Simulation summary

Compound	Space group	System	Theory	Result	experiment
LaBiAl2O6	P42/mcm, #132	-	PBEsol	volume 10.7 Å³/atom	-
cubic elpasolite K2NaCrF6	-	-	r2SCAN	calculated gap between filled and empty bands at the mesh's k-points, which can be wider than the band gap (0 if under 0.1 eV) 3.40 eV	-
cubic Laves phase HfNi2	-	-	PBE	volume 13.8 Å³/atom	volume 13.72 Å³/atom (diffraction)
Cu3Mg3P4	P-43m, #215	-	TPSS	calculated band gap 0.00 eV	-
RuAu4	R-3m, #166	under biaxial strain of -0.75% in the (0001) plane	PBE	strain normal to the (0001) plane 0.908 %	-
LaVTaO6	P312, #149	-	PBEsol	density of states within about 0.2 eV of the Fermi level 0.726 states/eV per atom; spin polarisation near the Fermi level 100 %; largest spin moment on one atom 0.795 μB	-
Nb3CN2	Immm, #71	-	MACE-MPA-0 (machine-learned potential)	volume 11.2 Å³/atom	-
RuNiSi2	P4/mmm, #123	-	PBEsol	volume 11.7 Å³/atom	-
PbSiGe2	P-4m2, #115	-	optB88-vdW	bulk modulus 47 GPa	-
ordered W0.25Mo0.75S2	Pmm2, #25	under biaxial strain of +3% in the (010) plane	PBE+D3(BJ)	lattice constant a 3.244 Å; lattice constant b 11.97 Å; lattice constant c 5.620 Å; density 5.541 g/cm³; mean distance to the nearest neighbour 2.421 Å; shortest distance from W to its first shell of neighbours 2.417 Å	-
ordered CdSe0.25Te0.75	P3m1, #156	-	RPBE	calculated band gap 0.47 eV	-
MgZnO2	R-3m	-0.8% biaxial strain in the (0001) plane	PET-OMAD-S (machine-learned potential)	energy relative to the unstrained cell 1.474 meV/atom; mean in-plane stress, positive in tension -3.119 GPa	-